Computed values

PET-OMat-S (machine-learned potential) run on Cu2 Mg1 Si1 Te4 [I-42m] finished: volume = 28.4 Å³/atom
DFT-LDA run on Ta-W-Nb compound Ta2W2Nb [I4mm] finished: volume = 16.4 Å³/atom
DFT (PBEsol) run on HfNbCN [R3m] finished: volume = 11.3 Å³/atom
rMS-RPBEl run on PtIr [Pmmn] finished: volume = 14.5 Å³/atom
PET-OMat-S (machine-learned potential) run on Ti-Pb compound Ti2Pb [P6_3/mmc] finished: volume = 19.3 Å³/atom
r²SCAN+D3(BJ)-ATM run on strontium silver gallium germanide (SrAg2GaGe) [I4mm] finished: volume = 21.3 Å³/atom
MACE-MPA-0 (machine-learned potential) run on rock-salt TaC [Fm-3m] finished: volume = 11.2 Å³/atom; vs observed: volume 11.04 Å³/atom (diffraction)
BEEF-vdW run on zinc bismuth iodide (Zn3BiI3) [Pm] finished: volume = 38.7 Å³/atom
MACE-MPA-0 (machine-learned potential) run on barium magnesium oxide (Ba3MgO4) [Pmmm] finished: volume = 19.2 Å³/atom
HSE03 run on Mg-Mn-Co compound MgMnCo2 [P4/mmm], under biaxial strain of -2.25% in the (001) plane (remark: doubtful: it relaxed to a cell whose proportions differ from the given one's by over 8%) finished: volume = 15.1 Å³/atom
r²SCAN+rVV10 run on Ta-Ni-Ga compound TaNi6Ga [P-6m2] finished: volume = 11.4 Å³/atom
r²SCAN-L run on beta-BeO finished: volume = 7.2 Å³/atom; vs observed: volume 6.97 Å³/atom (diffraction)